When tetragonal manganese distannide (MnSn₂) (space group P4/mmm) is calculated with GGA-PBEsol (remark: not the ground state), the density of states within about 0.2 eV of the Fermi level is 0.706 states/eV per atom, the mean Fermi velocity is 4.970 10⁵ m/s, the spin polarisation near the Fermi level is -9.42 % and the largest spin moment on one atom is 2.979 μB. When MnSn2 (tetragonal, I4/mcm) is measured, the ordered moment is 2.33 μB (for Mn, 4.2 K).
We ran TM on rhombohedral ordered Mg₀.₈Zn₀.₂S₀.₆Se₀.₄ (space group R3m) and found that its volume is 23.1 Å³/atom.
We ran LDA (VWN) on tetragonal Ti₃Pt₃Ge₂Pb (space group I4̄m2) (remark: doubtful) and found that its mean electron effective mass is 0.58 m_e.
When hexagonal lithium iodate (LiIO₃) (space group P6₃) (-0.8% biaxial strain in the (0001) plane) is calculated with r²SCAN, the lowest optical phonon at the zone centre (negative if imaginary) is 101.7 cm⁻¹, the mean lattice thermal conductivity at 300 K is 2.442 W/(m K), the lattice thermal conductivity across the c axis at 300 K is 2.360 W/(m K), the lattice thermal conductivity along the c axis at 300 K is 2.607 W/(m K) and the mean lattice thermal conductivity at 300 K with a single isotope of each element is 2.447 W/(m K). As measured, unstrained LiIO3 (P63) has a thermal conductivity of 1.27 W/(m K) (in the basal plane, 300 K). As measured, unstrained LiIO3 (α, P63) has a thermal conductivity of 1.27 W/(m K) (single crystal, in the basal plane) and a thermal conductivity of 0.65 W/(m K) (single crystal, along c).
We ran HSE on rhombohedral HfSi₃C₄ (space group R3m) and found that its calculated smallest direct gap is 2.162 eV.
We ran N12 on La2Co2SnSi (space group P4mm) and found that its density of states within about 0.2 eV of the Fermi level is 0.649 states/eV per atom, its spin polarisation near the Fermi level is 23.60 % and its largest spin moment on one atom is 0.490 μB.
When trigonal VNb₃TaN₅ (space group P3m1) is calculated with PET-OMat-S (machine-learned potential), the elastic constant C44 is 182.5 GPa, the Poisson's ratio (Hill average) is 0.231, the longitudinal speed of sound in a polycrystal is 8.107 km/s, the transverse speed of sound in a polycrystal is 4.794 km/s and the elastic Debye temperature is 719.4 K.
We ran rMS-RPBEl on tetragonal BaKSeCl (space group P4/mmm) and found that its formation energy is -1.98 eV/atom.
We ran r2SCAN+D3(BJ) on rhombohedral vanadium ditelluride (VTe₂) (space group R3m) and found that its volume is 25.8 Å³/atom. Experimentally, VTe2 (C2/m) has a volume of 24.47 Å³/atom (diffraction).
We ran r²SCAN on cubic ZnPbRb₂F₆ (space group Fm3̄m) (on the lattice of Rb2CdZnF6) and found that its mean distance to the nearest neighbour is 2.204 Å and its mean distance from the Pb site to its 6 nearest neighbours is 2.306 Å.
We ran SevenNet-l3i5 (machine-learned potential) on monoclinic InSeO₃F (space group P2₁/m) and found that its volume is 15.8 Å³/atom.
We ran PET-OMat-S (machine-learned potential) on rhombohedral LiSbTe₂ (space group R3̄m) and found that its volume is 28.8 Å³/atom.
We ran GGA-PBEsol on cubic AuLiTe (space group F4̄3m) and found that its lowest optical phonon at the zone centre (negative if imaginary) is 101.7 cm⁻¹.
When tetragonal Tl₂MgSe₄ (space group P4̄2m) is calculated with GGA-PBEsol (remark: doubtful: two programs disagree under PBEsol), the lattice thermal conductivity along the c axis at 300 K is 1.708 W/(m K).
When Ir2NiAgAl4 (space group Cmmm) is calculated with HISS, the volume is 13.5 Å³/atom.
When monoclinic ordered ZnGeP₀.₅As₁.₅ (space group C2) is calculated with PBEsol+D3(BJ), the formation energy is -0.10 eV/atom.